DFT results

[GGA-PBEsol] CoNi3Si4 [R3]: atomic volume = 10.9 Å3/atom
[r²SCAN] Au2In2Sb [P3m1]: atomic volume = 24.5 Å3/atom
[r2SCAN+rVV10+SOC] Sc2Te2ClBr [Cm]: atomic volume = 33.5 Å3/atom
[GGA-PBEsol] rhombohedral perovskite NbKO3, under biaxial strain of -4.5% in the (11-20) plane: atomic volume = 12.1 Å3/atom; vs measured: unstrained NbKO3 (P4mm): volume = 12.98 Å³/atom (diffraction)
[BLYP] tetragonal Pt6TaMg [P4/mmm, No. 123]: atomic volume = 16.7 Å3/atom
[PET-MAD-S 1.6 (machine-learned potential)] monoclinic ordered Ge0.5Sn0.5O2 [C2, No. 5], at p = 5 GPa: atomic volume = 13.8 Å3/atom
[r2SCAN+rVV10] monoclinic Zn2Ni4Sc3 [C2/m, No. 12]: atomic volume = 14.5 Å3/atom
[MACE-MPA-0 (machine-learned potential)] Al2RuCu2 [I4/mmm]: atomic volume = 13.1 Å3/atom
[PET-OMAD-S (machine-learned potential)] KHgTlCl6 [P312]: atomic volume = 30.2 Å3/atom
[r2SCAN+rVV10] trigonal PtSSe [P3m1, No. 156], under biaxial strain of +3% in the (0001) plane: atomic volume = 19.9 Å3/atom
[rVV10] monoclinic HfCl4 [P2/c, No. 13]: atomic volume = 26.7 Å3/atom; vs measured: volume = 27.35 Å³/atom (diffraction)
[GGA-PBEsol] hexagonal ordered Zr2CTe0.5Se0.5 [P-6m2, No. 187]: atomic volume = 16.8 Å3/atom
[GGA-PBEsol] monoclinic PtHf2Ge [P2_1/m, No. 11], under biaxial strain of +0.5% in the (001) plane: atomic volume = 18.6 Å3/atom
[LDA] tetragonal SnAlFe [I4mm, No. 107], under biaxial strain of +2.25% in the (001) plane: atomic volume = 15.0 Å3/atom
[r²SCAN] trigonal WGaBiO6 [P312, No. 149]: atomic volume = 12.8 Å3/atom
[optPBE-vdW] LaAu2InO4 [C2/m]: atomic volume = 17.7 Å3/atom
[PET-MAD-S 1.6 (machine-learned potential)] InAl7As7P [Cm]: atomic volume = 23.2 Å3/atom
[GGA-PBEsol] orthorhombic Fe11Si [Cmmm, No. 65], at p = 6 GPa: atomic volume = 10.6 Å3/atom
[PET-OMat-S (machine-learned potential)] Cd2ZnSSe2 [Cmc21], -2.4% uniaxial strain along [100]: atomic volume = 26.1 Å3/atom
[SevenNet-0 (machine-learned potential)] 21H-SiC: atomic volume = 10.5 Å3/atom; vs measured: SiC (R3m): volume = 10.36 Å³/atom (diffraction)
[HSE] La4PdO7 [C2/m], +0.5% uniaxial strain along [001]: atomic volume = 15.4 Å3/atom; vs measured: unstrained La4PdO7 (C2/m): volume = 15.51 Å³/atom (diffraction)
[r²SCAN] hexagonal Zn2AuSr2Sb3 [P6_3/mmc, No. 194], at p = 0.5 GPa: atomic volume = 27.6 Å3/atom
[rVV10] monoclinic C3H6NSb [C2/c, No. 15]: atomic volume = 11.8 Å3/atom; vs measured: volume = 12.48 Å³/atom (173 K, diffraction)
[r²SCAN] hexagonal Ni5Mn [P-62m, No. 189]: atomic volume = 11.0 Å3/atom